DFT results

compound	symmetry	method	ΔH$_{f}$ [eV per atom]	experimental value
monoclinic Bi$_{2}$HgCs$_{4}$	P2$_{1}$/m	r2SCAN+rVV10	-0.52	-
tetragonal Ag$_{2}$SrSi$_{2}$	I4/mmm	r²SCAN	-0.31	-
monoclinic SbTeI (antimony telluroiodide)	C2/m	r2SCAN+D3	-0.26	formation enthalpy = -55.9 kJ/mol (at 298 K, by electromotive force measurements)
orthorhombic Ir$_{5}$Lu$_{2}$B$_{4}$	Fmmm	r²SCAN	-0.79	-
monoclinic Hg$_{5}$S$_{3}$	C2	HSE06+D3	-0.14	-
hexagonal ReZrB	P$\bar{6}$2m	r²SCAN	-0.47	-
NaCaReC2	Pnma	r²SCAN	0.24	-
orthorhombic OsTaGe	Pnma	PBE	-0.19	-
orthorhombic Sn$_{6}$NiSc$_{2}$	Cmmm	r²SCAN	-0.36	-
tetragonal RuMn$_{2}$P$_{2}$	P4$_{2}$/nmc	r²SCAN	-0.56	-
alpha-cesium monoantimonide	-	PBE	-0.47	-
TiNb2Ni4Pt3	Cm	PBE	-0.53	-
tetragonal PbRhLi$_{2}$	P4/nmm	r²SCAN	-0.34	-
monoclinic BeCuCs$_{2}$F$_{6}$	Pc	r²SCAN	-2.83	-
trigonal SnMgLaI	P$\bar{3}$m1	r2SCAN+rVV10	-1.02	-
FeO	Pnma	r2SCAN+U	-1.41	FeO (Fm-3m): formation enthalpy = -272 kJ/mol, or -1.41 eV/atom (powder, tabulated thermochemical value)
tetragonal CaPtC$_{4}$N$_{4}$	P4/mmm	r²SCAN	-0.23	-
LuRh3B2	P6/mmm	r²SCAN	-0.76	-
SrHg2F6	Immm	r2SCAN+rVV10	-2.52	-
Hf4Rh5Sn4	P-43m	r²SCAN	-0.79	-
orthorhombic CuLuBaS$_{3}$	Cmcm	r²SCAN	-1.96	-
cubic PtMgYLi	F$\bar{4}$3m	r²SCAN	-0.68	-
B13C2	R-3m	r²SCAN	1.13	-
RbSnVSe₄	P2₁	r2SCAN+rVV10	-0.85	-
LiCa4As2Te	I4/mcm	PBE	-1.06	-
LiLuGe2O6	R3	r²SCAN	-2.43	-
BaCaRe2N4	P4/mmm	r²SCAN	-0.57	-
cubic YbTlF$_{3}$	Pm$\bar{3}$m	r2SCAN+rVV10	-3.21	-
hexagonal RhTiAs	P$\bar{6}$2m	r2SCAN+rVV10	-0.93	-
SbSeI	Pnma	r²SCAN	-0.35	formation enthalpy = -77.31 kJ/mol, or -0.2671 eV/atom (powder, 298 K, electromotive force)
Sr4NiTaO8	Cmcm	r2SCAN+U	-2.90	-
half-Heusler BiBeLi	-	r²SCAN	-0.04	-